Computed values

Crystal  Symmetry  Case  Method  Remark  Result  expt.
L10 NiZn  P4/mmm  +2% biaxial strain in the (001) plane  PET-MAD-S 1.6 (machine-learned potential)  -  lowest optical phonon at the zone centre (negative if imaginary) 234.2 cm⁻¹  -
RbNaTa2O6  P4/mmm  -  SevenNet-l3i5+D3(BJ) (machine-learned potential)  -  lowest optical phonon at the zone centre (negative if imaginary) -53.53 cm⁻¹  -
InAuO  #67  at p = 9 GPa  rSCAN  -  density of states within about 0.2 eV of the Fermi level 0.113 states/eV per atom  -
FeCoPdNi  #47  -  PET-OMat-S (machine-learned potential)  -  shear modulus (Hill average) 82.90 GPa; Young's modulus (Hill average) 215.5 GPa  -
WC-type VN  P-6m2  -  BLYP  doubtful  density of states within about 0.2 eV of the Fermi level 0.169 states/eV per atom  -
wurtzite AlAs  #186  -  PET-OMat-S (machine-learned potential)  -  shear modulus (Hill average) 40.36 GPa; Young's modulus (Hill average) 100.8 GPa; elastic constant C11 126.2 GPa; elastic constant C12 45.29 GPa; elastic constant C13 30.14 GPa; elastic constant C33 139.3 GPa  AlAs (F-43m): shear modulus 42.4 GPa, Young's modulus 116 GPa
Pb2CGe  #8  -  GGA-PBE  -  density of states within about 0.4 eV of the Fermi level 0.357 states/eV per atom  -
TiS2  -  freestanding sheet  DFT-LDA  -  lowest optical phonon at the zone centre (negative if imaginary) 155.7 cm⁻¹  -
MoIrGe2  #4  -  GGA-PBEsol  -  density of states within about 0.2 eV of the Fermi level 0.656 states/eV per atom  -
wurtzite MgS  #186  -  DFT-LDA  -  electron effective mass 0.24 electron masses  -
BaSn3O4  Cm  -  rev-vdW-DF2  -  mean distance from the Ba site to its 4 nearest neighbours 2.576 Å  -
Al5InSb6  #157  (0001)-plane biaxial strain: +2%  DFT-LDA  -  lowest optical phonon at the zone centre (negative if imaginary) 41.24 cm⁻¹  -
MnPtNi2  #166  -  GGA-PBEsol  not the ground state  density 12.44 g/cm³; mean distance to the nearest neighbour 2.485 Å; lattice constant a 2.638 Å; lattice constant c 24.42 Å; mean distance from the Mn site to its 12 nearest neighbours 2.536 Å  -
A15 Mo3Al  -  -  PET-OMat-S (machine-learned potential)  -  volume 15.3 Å³ per atom  -
η-AuSn4  #68  -  TPSS  doubtful: it includes the strain energy of another functional's geometry  formation energy -0.13 eV per atom  AuSn4 (η, PtSn4 type, Aea2): formation enthalpy -39.5 kJ/mol
Al2InGaO6  #146  -  MACE-MPA-0 (machine-learned potential)  without LO-TO splitting  highest zone-center phonon 666 cm⁻¹  -
ScNbNi2  Pm  +2.4% uniaxial strain along [100], other dimensions held  GGA-PBEsol  -  mean distance to the nearest neighbour 2.591 Å; shortest distance from Sc to its first shell of neighbours 2.595 Å; longest distance from Sc to its first shell of neighbours 2.691 Å  -
ordered W0.5Mo0.5O3  #6  (001)-plane biaxial strain: +1%  rev-vdW-DF2  doubtful  hole mass (harmonic mean over directions) 1.835 m_e  -
CoCdH3  #63  at p = 4 GPa  optB88-vdW  -  density of states within about 0.2 eV of the Fermi level 0.152 states/eV per atom  -
L10 NiCu  -  (100)-plane biaxial strain: +3%  PET-OMAD-S (machine-learned potential)  -  lowest optical phonon at the zone centre (negative if imaginary) 171.3 cm⁻¹  -
Lu2IrCoC2  #47  -  GGA-PBE  -  density of states within about 0.2 eV of the Fermi level 0.502 states/eV per atom  -
B2 CoAl  Pm-3m  -  GGA-PBE  -  formation energy -0.59 eV per atom  formation enthalpy -108.4 kJ/mol (B2)
InGa2Al2N5  #8  uniaxial strain ∥ [001]: +1.6%  GGA-PBEsol  -  calculated smallest direct gap 1.530 eV  -
6H-SiC  P63mc  started as P63mc  HSE06@PBE  -  calculated band gap 2.93 eV  band gap 3.0 eV (6H, UV-Vis-NIR transmission)
ScY2Al3N6  #156  keeping the ScIn2Al3N6 lattice  GGA-PBEsol  -  electron effective mass 1.25 electron masses  -
AgIn  #123  (001)-plane biaxial strain: +3.6%  PET-OMat-S (machine-learned potential)  -  lowest optical phonon at the zone centre (negative if imaginary) 70.76 cm⁻¹  -
Mg4CBr4  #139  at p = 1.5 GPa  r²SCAN  -  volume 19.4 Å³ per atom  -
Fe3NiB4  #44  -  GGA-PBEsol  -  density of states within about 0.2 eV of the Fermi level 0.532 states/eV per atom; spin polarisation near the Fermi level -54.71 %; largest spin moment on one atom 1.347 μB  -
AlInGa2O6  #164  under biaxial strain of +1.5% in the (10-10) plane, other dimensions fixed  GGA-PBE  -  electron effective mass 0.22 electron masses  -
GeSb2Se2Te2  -  freestanding sheet, +1.5% uniaxial strain along the shortest lattice vector, other dimensions fixed  DFT-LDA  doubtful  electron affinity 5.92 eV  -
Ba3Ti2SnO9  #65  applied [010]–[100] shear of +1.12%  r²SCAN  doubtful  electron effective mass 1.57 electron masses  -
BiTaO4  #15  -  MACE-MPA-0 (machine-learned potential)  -  formation energy -2.40 eV per atom  -